Simulation summary

Calculations on YLuH2O2S2 (space group Pm, monoclinic) (biaxial ε∥ = +2.4%, (001) plane) with SCAN yield a CBM effective mass of 1.39 m_0.

With PET-MAD-S 1.6 (machine-learned potential), we obtain for indium gallium aluminum antimonide (In2Ga2Al3Sb7) (space group R3m, rhombohedral) a bulk modulus of 47 GPa.

With r²SCAN+D3(BJ), we obtain for RuO4 (space group C2/c) (+1% biaxial strain in the (001) plane) a CBM effective mass of 2.33 m_0.

With r²SCAN, we obtain for pyrite-type SiN2 a calculated E_gap of 5.76 eV.

Calculations on LiBeP (space group P63/mmc) with MACE-MPA-0 (machine-learned potential) yield a polycrystalline shear modulus in the Voigt-Reuss-Hill approximation of 40.74 GPa, a polycrystalline Young's modulus (Hill) of 101.2 GPa, an elastic tensor component C11 of 204.5 GPa, an elastic tensor component C12 of 62.39 GPa, an elastic tensor component C13 of 27.73 GPa and an elastic tensor component C33 of 59.87 GPa.

Calculations on intermetallic TaPd4 (space group I4/m, tetragonal) with MACE-MPA-0 (machine-learned potential) yield a bulk modulus of 191 GPa.

With HSE06, we obtain for intermetallic Ni6CuAgAl4 (space group I4/mmm, tetragonal) a DOS near EF (about ±0.4 eV) of 0.322 states/eV per atom.

Calculations on ordered RuSi0.75Ge0.25 (space group R3, rhombohedral) with PBEsol yield a ΔEf of -0.60 eV per atom.

With SOGGA11-X, we obtain for Ga2BPAs2 (space group Imm2, orthorhombic) a calculated minimum direct energy gap of 3.176 eV.

Calculations on intermetallic Sr2RhAl (space group R3m, rhombohedral) with PET-OMat-S (machine-learned potential) yield an atomic volume of 33.5 A^3/atom.

With PBEsol, we obtain for hexagonal ZrO (space group P-62m) (+1.5% biaxial strain in the (0001) plane, other dimensions held) a DOS near EF (about ±0.2 eV) of 0.067 states/eV per atom, an E_strained − E_unstrained of 7.787 meV atom⁻¹ and an avg. in-plane stress (+ = tension) of 6.618 GPa.

With MACE-MPA-0 (machine-learned potential), we obtain for LaTeO (space group Cmce) a ΔEf of -2.50 eV per atom.

With BLYP, we obtain for niobium molybdenum boride (NbMoB) (space group Cmcm, orthorhombic) a calculated E_gap of 0.00 eV.

With PBEsol, we obtain for CZGeS (space group Pmn21, orthorhombic) (under an applied pressure of 12 GPa) a calculated minimum direct energy gap of 1.035 eV. As measured, Cu2ZnGeS4 (Pmn21) at ambient pressure has a smallest direct gap of 2.38 eV (300 K, electrolyte electroreflectance).

Calculations on CaZrN2 (space group R-3m) (on the lattice of SrZrN2) with SevenNet-0 (machine-learned potential) (remark: without LO-TO splitting) yield a highest phonon wavenumber at q = 0 (without LO–TO splitting) of 532 1/cm.

With r²SCAN+rVV10, we obtain for In2B4PSb5 (space group P3m1, trigonal) (biaxial ε∥ = -1.5%, (0001) plane) an a-axis lattice constant of 3.430 angstrom, a c-axis length of 25.18 angstrom, a density ρ of 5.907 g/cm^3, an average nearest-neighbor distance of 2.296 angstrom, a d_min(B–first shell) of 2.062 angstrom and a longest B–X distance (X = first-shell neighbor) of 2.330 angstrom.

Calculations on alpha-molybdic anhydride (space group Pnma, orthorhombic) (biaxial ε∥ = +1.6%, (100) plane) with vdW-DF-C09 yield a calculated E_gap of 2.06 eV. Experimentally, unstrained MoO3 (Pnma) has a band gap of 2.8 eV (powder, diffuse reflectance).

With r²SCAN, we obtain for manganese iron cobalt germanide (MnFe5CoGe) (space group P2/m, monoclinic) (P2/m chemical order, 29% hetero-pairs) (remark: doubtful) an atomic volume of 11.9 A^3/atom.

With CHGNet 0.3.0 (machine-learned potential), we obtain for ordered Ge1.5Si1.5C (space group Pmm2, orthorhombic) (-3.6% strain applied along the [001] axis) (remark: doubtful: it relaxed to a cell whose proportions differ from the given one's by over 8%) an atomic volume of 15.7 A^3/atom.

With GAM, we obtain for ordered Mg0.25Cd0.5Zn0.25S (space group P-42m, tetragonal) an orientationally averaged effective hole mass (harmonic average) of 0.504 m_0, a polycrystalline shear modulus in the Voigt-Reuss-Hill approximation of 22.16 GPa, a polycrystalline Young's modulus (Hill) of 58.34 GPa, an elastic tensor component C11 of 70.58 GPa and an elastic tensor component C12 of 44.16 GPa.

With B3PW91, we obtain for Ca4H6BrCl (space group C2/m, monoclinic) (+3% strain applied along the [010] axis) a calculated E_gap of 3.05 eV.

With r²SCAN, we obtain for intermetallic HfNi4Li (space group F-43m, cubic) a ΔEf of -0.32 eV per atom.

With r²SCAN, we obtain for Sc7BiO4Se8 (space group I4mm, tetragonal) a calculated E_gap of 0.00 eV.

With r²SCAN, we obtain for intermetallic AgIn2Bi (space group R3m, rhombohedral) an a-axis lattice constant of 4.539 angstrom, a c-axis length of 18.20 angstrom, a density ρ of 8.382 g/cm^3 and an average nearest-neighbor distance of 2.925 angstrom.